DFT results

Formula & Space group & Case & Functional & Remark & Result & observed \\
\hline
KMnTe2 & I-4m2 & - & DFT-PBEsol & - & net magnetization 1.00 μB per atom & - \\
Rb$_2$Na$_2$ThO$_4$ & C2/m, #12 & - & r2SCAN+D4 & doubtful & hole effective mass (harmonic mean over directions) 4.815 m_0 & - \\
ordered Mg$_{0.5}$Zn$_{0.5}$O & I4$_1$/amd, #141 & -0.8% strain applied along the [001] axis & HSE12s & - & calculated minimum direct band gap 5.304 eV & Mg0.5Zn0.5O (alloy, P63mc): band gap 4.5 eV (film) \\
Ca2Pd2Cu & Immm & - & DFT-r2SCAN & - & λ$_{ep}$ 0.158; electron mean free path at room temperature 21.92 nm & - \\
Ti$_3$Ru & Cmcm, #63 & - & MACE-MPA-0 (machine-learned potential) & - & formation energy -0.35 eV/atom & - \\
B$_2$PSb & R3m, #160 & +1% strain applied along the [0001] axis & DFT-r2SCAN & - & unit-cell edge length a 3.472 Å; cell length c 34.44 Å; density ρ 4.832 g/cm³; average nearest-neighbor distance 2.059 Å; distance from antimony to the closest atom in its first coordination shell 2.180 Å; distance from Sb to its farthest first-shell neighbor 2.321 Å & - \\
MgAl$_2$O$_4$ spinel & Fd$\bar{3}$m, #227 & +1.2% strain applied along the [111] axis & DFT-r2SCAN & - & atomic volume 9.5 Å³ per atom & unstrained MgAl2O4 (Fd-3m): volume 9.87 Å³/atom (diffraction) \\
Zr$_4$CN$_3$ & R$\bar{3}$m, #166 & +1.5% shear deformation between [0001] and [1$\bar{1}$00] & DFT-HSE06 & - & calculated E$_g$ 0.00 eV & - \\